Calculated properties

- PdNi9Al2 [P4/mmm], -3% biaxial strain in the (001) plane, other dimensions held: DFT (PBE) average nearest-neighbor distance ⟨d_NN⟩ 2.469 Å, minimum distance from Al to its nearest neighbors 2.469 Å, maximum first-shell bond length around aluminum 2.477 Å
- hexagonal close-packed osmium: DFT (PBE) min. optical phonon freq. at Γ (imag. as negative) 162.6 1/cm
- Cu2CrO4 [C2/c]: r2SCAN meta-GGA theoretical density 5.654 g/cm^3, average nearest-neighbor distance ⟨d_NN⟩ 1.920 Å, lattice parameter a 8.111 Å, length of lattice vector b 8.680 Å, cell parameter along the c axis 5.733 Å, β (conventional cell) 135.0 degrees
- cubic LaAlO3 [Pm-3m], -2% uniaxial strain along [110]: DFT (PBEsol) average volume per atom 11 Å^3/atom; vs experimental value: unstrained LaAlO3 (Pm-3m): volume = 11.11 Å³/atom (diffraction)
- PdPtSbNa [P3m1]: DFT (PBE) DOS within ~0.2 eV of E_F 0.539 states/eV per atom, mean Fermi speed 5.012 10⁵ m/s
- NiAgIn [P6_3/mmc]: WC DOS within ~0.2 eV of E_F 0.535 states/eV per atom
- Pd3Zn3Al2 [Pmm2], at 12 GPa: DFT (PBE) lattice parameter a 4.168 Å, length of lattice vector b 5.498 Å, cell parameter along the c axis 4.760 Å, theoretical density 8.668 g/cm^3, average nearest-neighbor distance ⟨d_NN⟩ 2.614 Å, minimum distance from Pd to its nearest neighbors 2.613 Å
- InAlN2 [P3m1], +1% biaxial strain in the (0001) plane: revPBE average volume per atom 14 Å^3/atom
- As2O3 (arsenic trioxide) [Pccn]: DFT (PBEsol) theoretical density 4.228 g/cm^3, average nearest-neighbor distance ⟨d_NN⟩ 1.843 Å, lattice parameter a 4.876 Å, length of lattice vector b 12.38 Å, cell parameter along the c axis 5.151 Å, ⟨d_NN⟩ (As site, 5-fold coordination) 2.149 Å; vs experimental value: As2O3 (amorphous): density = 3.74 g/cm³ (298 K)
- InAu3O2 [Pmma]: r2SCAN meta-GGA (remark: doubtful) lattice parameter a 7.650 Å, length of lattice vector b 6.102 Å, cell parameter along the c axis 4.957 Å, ⟨d_NN⟩ (Au site, 2-fold coordination) 2.055 Å
- Si3Ge5 [Pmm2]: PET-OMat-S (machine-learned potential) average volume per atom 22 Å^3/atom
- Ga3AlO6 [Cm], -2.4% uniaxial strain along [010]: DFT (PBE) E(ε) − E(0) 5.549 meV/atom, σ_uniaxial (tensile > 0) -6.826 GPa
- HgFeAl4Se8 [F-43m], +1.5% biaxial strain in the (001) plane: PET-OMat-S+D3(BJ) (machine-learned potential) average volume per atom 22 Å^3/atom
- LuNiP [F-43m]: DFT (PBEsol) min. optical phonon freq. at Γ (imag. as negative) 216.5 1/cm, optical birefringence (extraordinary minus ordinary) 0.000
- rutile-type ZrO2 [P42/mnm]: DFT-LDA (remark: doubtful: it includes the strain energy of another functional's geometry) E_form -3.7 eV per atom; vs experimental value: ZrO2 (baddeleyite, P21/c): formation enthalpy = -1100.6 kJ/mol (298 K)
- Ta3Mo3Ga2C4 [P3m1]: revTPSS calculated bandgap 0.0 eV
- Li2ZnO2 [P2_1/c]: DFT (PBE) E_form -1.6 eV per atom
- rock-salt cadmium sulfide: PBE0@PBE calculated bandgap 1.8 eV; vs experimental value: CdS (P63mc): band gap = 2.42 eV (bulk)
- HgBeS2 [P-6m2]: r2SCAN+rVV10+SOC (remark: doubtful: it includes the strain energy of another functional's geometry) E_form -0.5 eV per atom
- In2FeF4 [I4/mmm]: r2SCAN+rVV10 DOS within ~0.2 eV of E_F 0.549 states/eV per atom, spin polarization P close to the Fermi level -93.47 %, maximum site-projected spin moment 3.472 μ_B
- TiSe (titanium monoselenide) [Pnma], +0.8% uniaxial strain along [100]: SevenNet-0 (machine-learned potential) average volume per atom 18 Å^3/atom; vs experimental value: unstrained TiSe (Pnma): volume = 17.56 Å³/atom (diffraction)
- MoWCO [P3m1]: DFT (PBE) DOS within ~0.2 eV of E_F 0.392 states/eV per atom, mean Fermi speed 2.924 10⁵ m/s, Hill-averaged shear modulus G_H 75.79 GPa, polycrystalline Young's modulus (Hill) 206.1 GPa, elastic constant C11 353.4 GPa, elastic constant C12 150.3 GPa
- InGaAsSb [P3m1], +4.5% shear strain between [0001] and [1-100]: DFT-LDA (remark: doubtful: the gap is so narrow that the bands may be crossed or inverted) calculated E_g^dir 0.078 eV
- YInN2 [P2_1/m], +3% biaxial strain in the (010) plane: HSE06@PBE calculated E_g^dir 1.191 eV